| Compound | Space group | System | Method | Remark | Volume per atom [A^3/atom] | experimental value |
|---|---|---|---|---|---|---|
| Cd2MnB2O6 | P-1 | - | PBE+U | - | 12 | - |
| Cs2LiBiBr6 | P4/mmm | - | DFT (PBE) | - | 39 | - |
| O2Si | Cmce | +1% uniaxial strain along [010] | DFT (PBEsol) | - | 18 | unstrained O2Si (P3221): volume = 12.54 Å³/atom (diffraction) |
| rock-salt NiO | - | - | LAK | not the ground state; doubtful | 10 | volume = 9.12 Å³/atom (diffraction) |
| AlAsInSb | P3m1 | - | r2SCAN meta-GGA | - | 29 | - |
| MgZnO2 | P3m1 | - | RPBE | - | 13 | - |
| CdZnW2O8 | P2 | -0.8% biaxial strain in the (100) plane | PET-MAD-S 1.6 (machine-learned potential) | - | 12 | - |
| GeO4Si | I-4m2 | - | r2SCAN meta-GGA | - | 9 | - |